First-principles data

With rSCAN, we obtain for Ca₂ZnWO₆ [I4/m] (remark: doubtful: it includes the strain energy of another functional's geometry) an E_f of -2.68 eV atom⁻¹.
With SevenNet-0 (machine-learned potential), we obtain for TaPd₆Bi [P4/mmm] an E_f of -0.38 eV atom⁻¹.
Calculations on LaYSi2O7 [C2/m] (C2 order with 67% unlike pairs) with SCAN (remark: doubtful: it includes the strain energy of another functional's geometry) yield an E_f of -3.56 eV atom⁻¹.
With HSE06, we obtain for MgBeZn3Se5 [Imm2] an E_f of -0.96 eV atom⁻¹.
Calculations on DySH [P6̄m2] with MACE-MPA-0 (machine-learned potential) yield an E_f of -1.58 eV atom⁻¹.
With PBEsol, we obtain for Ga₃BPAs₂Sb [P1] an E_f of -0.13 eV atom⁻¹.
Calculations on Hf₄Ni₃Zn [P4/mmm] with LDA (remark: doubtful: it includes the strain energy of another functional's geometry) yield an E_f of -0.37 eV atom⁻¹.
As measured, Fe3Al (Fm-3m) has a formation enthalpy of -78 kJ/mol (assessed experimental data). With optB88-vdW, we obtain for Fe3Al [Fm-3m] (remark: doubtful: it includes the strain energy of another functional's geometry) an E_f of -0.18 eV atom⁻¹.
With vdW-DF2, we obtain for FePtAuCu [I4̄m2] an E_f of -0.02 eV atom⁻¹.
Calculations on Sr₂ZrSnO₆ [Fm3̄m] with r2SCAN yield an E_f of -3.02 eV atom⁻¹.
With PBEsol, we obtain for W₅Ta [P4/mmm] an E_f of -0.06 eV atom⁻¹.
With PBEsol, we obtain for Fe3Pb2 [R-3m] an E_f of 0.28 eV atom⁻¹.
Calculations on C₂H₉N₄S₄P [Cc] with MACE-MPA-0+D3(BJ) (machine-learned potential) yield an E_f of -0.36 eV atom⁻¹.
Calculations on Ta5W4Ni [P4/mmm] with PET-OMat-S (machine-learned potential) yield an E_f of -0.09 eV atom⁻¹.
Calculations on Pb₂TiSiO₆ [P4/mmm] with HSE06 (remark: doubtful: it includes the strain energy of another functional's geometry) yield an E_f of -2.12 eV atom⁻¹.
With MACE-MPA-0 (machine-learned potential), we obtain for MoW₃Rh₈ [P1̄] an E_f of -0.23 eV atom⁻¹.
Calculations on PbCa₃O₄ [Pm3̄m] with SCAN+rVV10 yield an E_f of -2.71 eV atom⁻¹.
With vdW-DF-cx, we obtain for Ba₂Au₆In [Fm3̄m] (remark: doubtful: it includes the strain energy of another functional's geometry) an E_f of -0.52 eV atom⁻¹.
With PET-MAD-S 1.6 (machine-learned potential), we obtain for ZrSc₅AlAs₂ [Amm2] an E_f of -0.80 eV atom⁻¹.
Calculations on Ti₃MoC₄ [R3̄m] with r²SCAN+SOC yield an E_f of -0.82 eV atom⁻¹.
Calculations on CoPt₃Ni₄ [P4/mmm] with SevenNet-l3i5 (machine-learned potential) yield an E_f of -0.06 eV atom⁻¹.
With PET-OMAD-S (machine-learned potential), we obtain for Sr2Ca2Sb2Te [I4/mmm] an E_f of -0.94 eV atom⁻¹.
With r2SCAN, we obtain for SnSb₂O₆ [C2/c] an E_f of -1.51 eV atom⁻¹.
With PBEsol, we obtain for Ba₂SrHf₃O₉ [P4/mmm] an E_f of -3.51 eV atom⁻¹.